Simulation summary

Task: estimate the HSEsol result for a sheet of BiSbSeTe2 (+4% biaxial strain in its plane).
Answer: calculated lowest direct bandgap 1.237 eV

Q: What does PBEsol+D3(BJ) give for GaSb?
A: The shear modulus (VRH average) is 32.05 GPa, the isotropic Young's modulus in the Voigt–Reuss–Hill (VRH) scheme is 81.11 GPa, the elastic constant C11 is 87.25 GPa, the elastic constant C12 is 42.89 GPa and the elastic constant C44 is 41.01 GPa.
Experiment gives it a shear modulus of 34.2 GPa (isotropic average of measured elastic constants), a Young's modulus of 85 GPa (polycrystal, 298 K), a C11 of 88.5 GPa (cubic, 298 K), a C12 of 40.4 GPa (cubic, 298 K) and a C44 of 43.22 GPa (single crystal, 300 K).